Calculated properties

compound & space group & system & method & remark & volume [Å³/atom] & expt. \\
\hline
AgSiSr$_2$ & Amm2 & - & GGA-PBEsol & - & 29 & - \\
BiBr$_2$I$_4$Na$_2$Tl & P1 & - & r²SCAN+SOC & - & 40 & - \\
HgNaS$_4$Sb & I$\bar{4}$ & - & DFT-LDA & - & 27 & - \\
Ba$_2$Lu$_2$O$_5$ & P4/mmm & +3% isotropic strain within the (001) plane & r²SCAN & - & 18 & - \\
Ag$_2$CdSe$_4$ & I4$_1$/a & - & HSEsol & doubtful: the cell's symmetry or starting geometry may have kept it from a lower structure & 22 & - \\
ordered Si$_{0.5}$Sn$_{0.5}$ & P6$_3$mc & at 2 gigapascals & GFN1-xTB (tight binding) & - & 27 & - \\
Cs$_2$F$_5$Zn & P4/mmm & -1% isotropic strain within the (001) plane & r²SCAN+SOC & - & 21 & - \\
ordered CuBS$_{0.5}$Se$_{1.5}$ & C2 & - & r²SCAN & - & 16 & - \\
AgAsIn$_2$S$_2$ & I$\bar{4}$m2 & - & r²SCAN & - & 26 & - \\
ordered Mg$_{0.25}$Zn$_{0.5}$Cd$_{0.25}$S$_{0.5}$Se$_{0.5}$ & Pm & - & GGA-PBEsol & - & 23 & - \\
Ag$_2$BaGe$_2$ & I4/mmm & - & BEEF-vdW & - & 24 & volume = 22.42 Å³/atom (diffraction) \\
TiRuFeGe & F-43m & -1.5% uniaxial strain along [001] & PET-OMat-S (machine-learned potential) & - & 13 & - \\
PbSn4SeTe4 & I4/mmm & - & GGA-PBEsol & - & 31 & - \\
Al$_4$N$_3$P & P3m1 & - & MACE-MPA-0 (machine-learned potential) & - & 13 & - \\
ordered Mg$_{0.25}$Zn$_{0.75}$O & P$\bar{4}$3m & - & PET-OMAD-S (machine-learned potential) & - & 12 & - \\
wurtzite MgSe & P63mc & -1.5% biaxial strain in the (10-10) plane & r²SCAN & - & 26 & - \\
Ni$_5$Ta & Cmmm & - & r²SCAN & - & 11 & - \\
Ag$_2$CdSeSiTe$_3$ & Cm & -1.2% isotropic strain within the (100) plane & r²SCAN & - & 30 & - \\
AgAl$_2$CuTa$_2$ & C2/m & - & MACE-MPA-0 (machine-learned potential) & - & 15 & - \\
NiAs-type ScTe & P63/mmc & +2% uniaxial strain along [1-100] & HSE & - & 26 & - \\
In3GaSe3S & Cm & +1% uniaxial strain along [001] & r²SCAN+D3(BJ) & - & 28 & - \\
C$_3$Nb$_3$Ta & R3m & - & HSE & - & 12 & - \\
ordered Si$_{0.25}$Ge$_{0.75}$ & Imm2 & - & PET-MAD-S 1.6 (machine-learned potential) & - & 22 & - \\
ordered Hf$_{0.5}$Zr$_{0.5}$S$_2$ & C2/m & -1.5% [010] uniaxial strain & PET-MAD-S 1.6+D3(BJ) (machine-learned potential) & - & 23 & - \\